DFT-r2SCAN predicts that Al<sub>Au</sub> in TiAu<sub>4</sub> in I4/m, No. 87 (dopant: Al, 6.25%) has a lattice constant a of 6.423 Å, a lattice constant c of 4.092 Å, a mean distance from the doped site to its 12 nearest neighbours of 2.854 Å and a change in volume per atom of -0.450 %. DFT-r2SCAN gives Re<sub>V</sub> in VCo<sub>3</sub> in Pm-3m, No. 221 (1 in every 8 substituted) a lattice constant a of 3.484 Å, a mean distance from the doped site to its 12 nearest neighbours of 2.470 Å and a change in volume per atom of 0.716 %. DFT-PBEsol predicts that Na<sub>Nb</sub> in fergusonite GdNbO<sub>4</sub> (1 in every 4 substituted) has a lattice constant a of 7.324 Å, a lattice constant b of 11.07 Å, a lattice constant c of 5.244 Å, a mean distance from the doped site to its 4 nearest neighbours of 2.330 Å and a change in volume per atom of 1.087 %. DFT-r2SCAN gives Sc<sub>3</sub>Cu<sub>2</sub>In in P4/mmm, No. 123 a lattice constant a of 3.286 Å, a lattice constant c of 10.47 Å, a density of 5.537 g/cm³, a mean distance to the nearest neighbour of 2.856 Å and a mean distance from In to its 14 nearest neighbours of 3.232 Å. DFT-r2SCAN predicts that Na<sub>Sr</sub> in SrV<sub>2</sub>O<sub>5</sub> in P2<sub>1</sub>/m, No. 11 (1 in every 4 substituted) has a lattice constant a of 5.072 Å, a lattice constant b of 3.666 Å, a lattice constant c of 11.23 Å, a mean distance from the doped site to its 8 nearest neighbours of 2.575 Å and a change in volume per atom of -1.794 %. DFT-PBEsol predicts that Zn<sub>Al</sub> in Au<sub>5</sub>Al<sub>2</sub> in P-1, No. 2 (1 in every 8 substituted) has a lattice constant a of 5.833 Å, a lattice constant b of 6.614 Å, a lattice constant c of 7.347 Å, a mean distance from the doped site to its 9 nearest neighbours of 2.713 Å and a change in volume per atom of -0.483 %. DFT-r2SCAN gives BaIrCu in C2/m a lattice constant a of 11.76 Å, a lattice constant b of 4.446 Å and a lattice constant c of 6.153 Å. DFT-HSE06 gives Rb2TeBr4I2 in I4/m a lattice constant a of 7.947 Å. DFT-HSE06 predicts that Fr3HF2 in P-3m1 has a lattice constant a of 4.453 Å, a lattice constant c of 10.97 Å, a density of 6.240 g/cm³, a mean distance to the nearest neighbour of 3.137 Å and a mean distance from F to its 6 nearest neighbours of 3.120 Å. DFT-r2SCAN gives As<sub>S</sub> (site 4 of 5) in MgZn<sub>7</sub>S<sub>5</sub>Te<sub>3</sub> in Cm, No. 8 (1 in every 10 substituted) a lattice constant a of 27.54 Å, a lattice constant b of 3.963 Å, a lattice constant c of 7.068 Å, a mean distance from the doped site to its 4 nearest neighbours of 2.396 Å and a change in volume per atom of 0.533 %. DFT-r2SCAN predicts that Au<sub>Ni</sub> (11-fold site) in Ni<sub>6</sub>HfGe<sub>4</sub> in P-6m2, No. 187 (1 in every 18 substituted) has a lattice constant a of 6.770 Å, a lattice constant c of 3.646 Å, a mean distance from the doped site to its 11 nearest neighbours of 2.674 Å and a change in volume per atom of 2.127 %. DFT-r2SCAN gives CdZn<sub>7</sub>S<sub>6</sub>Te<sub>2</sub> in Cm, No. 8 a lattice constant a of 13.72 Å, a lattice constant b of 7.985 Å and a lattice constant c of 6.531 Å. DFT-r2SCAN predicts that Sr<sub>2</sub>ScTiO<sub>6</sub> in C2/m, No. 12 has a lattice constant a of 9.788 Å, a lattice constant b of 5.650 Å and a lattice constant c of 5.673 Å. DFT-r2SCAN predicts that Cu substituting for Fe in B2 CoFe in Pm-3m (1 in 16) has a lattice constant a of 2.833 Å, a mean distance from the doped site to its 8 nearest neighbours of 2.496 Å and a change in volume per atom of -0.570 %. DFT-r2SCAN predicts that As<sub>Si</sub> in Ti<sub>3</sub>FeAl<sub>3</sub>Si<sub>2</sub> in P31m, No. 157 (1 in every 6 substituted) has a lattice constant a of 6.413 Å, a lattice constant c of 3.717 Å, a mean distance from the doped site to its 9 nearest neighbours of 2.671 Å and a change in volume per atom of 0.480 %. DFT-r2SCAN gives V<sub>2</sub>CS in R-3m, No. 166 a lattice constant a of 3.106 Å and a lattice constant c of 16.41 Å. DFT-r2SCAN gives Mg4Zr5 in I4/mmm a lattice constant a of 9.505 Å, a lattice constant c of 4.472 Å, a density of 4.549 g/cm³, a mean distance to the nearest neighbour of 3.110 Å and a shortest distance between two atoms of 3.106 Å. DFT-r2SCAN gives Au substituting for Pt (next to 11 Pt and 1 Ti) in TiPt8 in I4/mmm (6.25% Au) a lattice constant a of 8.386 Å, a lattice constant c of 3.911 Å, a mean distance from the doped site to its 12 nearest neighbours of 2.820 Å and a change in volume per atom of 0.816 %. DFT-r2SCAN gives α-LiNbWO<sub>6</sub> a lattice constant a of 4.688 Å and a lattice constant c of 9.264 Å. When it is measured, a = 4.682, c = 9.275 Å (diffraction). DFT-r2SCAN gives Ga substituting for Sn (site 1 of 3) in Sn3Si5Ge8 in Pm (1 in 6) a lattice constant a of 7.013 Å, a lattice constant b of 4.034 Å, a lattice constant c of 13.52 Å, a mean distance from the doped site to its 4 nearest neighbours of 2.447 Å and a change in volume per atom of -1.620 %. DFT-r2SCAN gives Ni substituting for Zn in Hf3ZnO in Cmcm (1 in 6) a lattice constant a of 3.350 Å, a lattice constant b of 11.02 Å, a lattice constant c of 8.692 Å, a mean distance from the doped site to its 8 nearest neighbours of 2.733 Å and a change in volume per atom of -0.792 %. DFT-r2SCAN predicts that Mg3Cu2Zn2P4 in P-3m1 has a lattice constant a of 3.910 Å and a lattice constant c of 13.52 Å. DFT-r2SCAN gives Bi<sub>Zn</sub> (site 2 of 3) in Be<sub>4</sub>CdZn<sub>3</sub>Te<sub>8</sub> in P3m1, No. 156 (dopant: Bi, 16.7%) a lattice constant a of 4.166 Å, a lattice constant c of 28.70 Å, a mean distance from the doped site to its 4 nearest neighbours of 3.145 Å and a change in volume per atom of 2.414 %. DFT-HSE06 gives Ge<sub>Al</sub> in AlTiNbO<sub>6</sub> in Cc, No. 9 (1 in every 4 substituted) a lattice constant a of 12.19 Å, a lattice constant b of 7.896 Å, a lattice constant c of 5.369 Å, a mean distance from the doped site to its 4 nearest neighbours of 1.769 Å and a change in volume per atom of 1.492 %.